Q: What does GGA-PBEsol give for Al₂In₄Y₃ (space group C2/m)?
A: The atomic volume is 23 Å3/atom.

Q: What does PET-OMat-S (machine-learned potential) give for Rh2RuAl4 (space group R3m) (+1% biaxial strain in the (0001) plane)?
A: The atomic volume is 15 Å3/atom.

Task: estimate the rev-vdW-DF2 result for Sn₄Cu₃GeO₈ (space group Pm) (at 3 GPa).
Answer: atomic volume 14 Å3/atom

Task: estimate the GGA-PBEsol result for vanadium carbide (space group Cmcm).
Answer: atomic volume 8 Å3/atom
In the lab, VC (Fm-3m) shows a volume of 9.14 Å³/atom (diffraction).

Task: estimate the r²SCAN result for Zn6STe5 (space group P3m1).
Answer: atomic volume 27 Å3/atom

Task: estimate the rVV10 result for C₄H₂N₂S₄ (space group P2₁/c) (at 4.5 GPa).
Answer: atomic volume 12 Å3/atom

Q: What does PET-MAD-S 1.6 (machine-learned potential) give for AlGaHgSe₃Te (space group P1)?
A: The atomic volume is 28 Å3/atom.

Task: estimate the r²SCAN result for Zn₂HgS₂Se (space group R3m).
Answer: atomic volume 23 Å3/atom

Q: What does GGA-PBEsol give for lithium hydrogen selenide (space group Cc)?
A: The atomic volume is 17 Å3/atom.

Q: What does r²SCAN+D3(BJ)-ATM give for AlGaSrS₄ (space group P4/nbm)?
A: The atomic volume is 23 Å3/atom.

Q: What does r²SCAN give for Ga₃AgCa (space group I4mm)?
A: The atomic volume is 20 Å3/atom.

Task: estimate the GGA-PBEsol result for Al₂Ni₃RhHf₂ (space group P3m1).
Answer: atomic volume 15 Å3/atom

Task: estimate the LDA result for AgCo (space group R3̄m) (-0.8% biaxial strain in the (0001) plane).
Answer: atomic volume 13 Å3/atom

Q: What does GGA-PBEsol give for Rh₂YP₂ (space group P4/nmm) (-2% uniaxial strain along [001])?
A: The atomic volume is 16 Å3/atom.

Q: What does HSE12s give for L12 Pt₃Hf?
A: The atomic volume is 16 Å3/atom.
Experiment gives Pt3Hf (P63/mmc) a volume of 15.83 Å³/atom (diffraction).

Q: What does r²SCAN give for Cu₄Ag₂Ni (space group R3m) (at 15 GPa)?
A: The atomic volume is 12 Å3/atom.